Computed values

Q: What does PBE+D3(BJ) give for PbF₄ [I4/mmm] (keeping the SnF₄ lattice)?
A: The mean electronic relative permittivity is 2.983, the long-wavelength refractive index (mean over directions) is 1.727 and the lowest optical phonon at the zone centre (negative if imaginary) is 19.58 cm⁻¹.

Task: estimate the PBE+D3(BJ) result for Ga₂TeSe [P3m1] (uniaxial [112̄0] strain of +0.8%).
Answer: lattice constant c 32.33 Å, density 5.261 g/cm³, mean distance to the nearest neighbour 2.517 Å, shortest distance from Ga to its first shell of neighbours 2.440 Å, longest distance from Ga to its first shell of neighbours 2.647 Å and mean transverse strain -0.191 %

Measurements on MnB2 (P6/mmm) find an ordered moment of 2.6 μB (powder, for Mn, neutron diffraction).
Q: What does DFT-PBEsol give for MnB2 [P6/mmm]?
A: The density of states within about 0.4 eV of the Fermi level is 0.272 states/eV per atom and the largest spin moment on one atom is 2.172 μB.

In experiments on TiO2 (rutile, P42/mnm) at ambient pressure, the highest zone-centre phonon is 826 cm⁻¹ (Raman-active B2g mode).
Task: estimate the DFT-PBE result for rutile TiO₂ (at 12 gigapascals) (remark: without LO-TO splitting).
Answer: highest zone-center phonon frequency 831 cm⁻¹

Q: What does DFT-PBEsol give for TiNbO₄ [Cmmm]?
A: The volume is 11 Å³ per atom.

Measurements on LaSe (Fm-3m) find a = 6.06 Å (rock-salt).
Q: What does DFT-PBEsol give for B1 LaSe?
A: The density is 6.634 g/cm³, the mean distance to the nearest neighbour is 3.010 Å, the lattice constant a is 6.020 Å and the mean distance from the Se site to its 6 nearest neighbours is 3.010 Å.

Task: estimate the DFT-r2SCAN result for a nanosheet of Mo₂SSe₃ (uniaxially strained in-plane by -1%, normal to a shortest lattice vector) (remark: doubtful).
Answer: ionization potential 5.5 eV

Q: What does DFT-PBEsol give for MgZn₂S₃ [P3m1]?
A: The hole mass (harmonic mean over directions) is 0.436 m_e.

Experimentally, Ti (P63/mmc) has a plasma energy of 2.52 eV (Drude fit by eye to infrared optical constants).
Q: What does WC give for alpha-Ti?
A: The density of states within about 0.2 eV of the Fermi level is 1.069 states/eV per atom, the mean Fermi velocity is 2.744 10⁵ m/s, the Drude plasma energy (mean over directions) is 3.919 eV, the Drude plasma energy (in the basal plane) is 3.891 eV, the Drude plasma energy (along c) is 3.974 eV and the resistivity times mean free path, ρλ (mean over directions) is 11.44 10⁻¹⁶ Ω m².

Q: What does DFT-PBE give for FeNi [P4/mmm] (keeping the FePd lattice)?
A: The lowest optical phonon at the zone centre (negative if imaginary) is 134.1 cm⁻¹.

Task: estimate the DFT-PBEsol result for Cd2SSe [Cm] (Cm order with 56% unlike pairs).
Answer: volume 26 Å³ per atom

In the lab, Pb0.5Sn0.5Te (alloy, cubic rocksalt, Fm-3m) shows a highest zone-centre phonon of 41.13 cm⁻¹ (300 K, inelastic neutron scattering).
Task: estimate the CHGNet 0.3.0 (machine-learned potential) result for PbSnTe₂ [R3̄m] (remark: without LO-TO splitting).
Answer: highest zone-center phonon frequency 100 cm⁻¹

Q: What does DFT-PBEsol give for CuPt-ordered In₂AsSb?
A: The density of states at the Fermi level is 0.024 states/eV per atom.

Q: What does DFT-PBEsol give for quaternary Heusler MnFeCoGe?
A: The volume is 11 Å³ per atom.

Q: What does DFT-r2SCAN give for KFeSe2 [C2/c]?
A: The lattice constant a is 7.359 Å, the lattice constant b is 11.78 Å, the lattice constant c is 5.665 Å, the density is 3.734 g/cm³, the mean distance to the nearest neighbour is 2.624 Å and the β of the conventional cell is 113.6 °.

Task: estimate the DFT-PBE result for MgZnO₂ [P3m1].
Answer: density 4.119 g/cm³, mean distance to the nearest neighbour 1.995 Å, lattice constant a 3.295 Å, lattice constant c 15.65 Å and mean distance from the Mg site to its 4 nearest neighbours 1.992 Å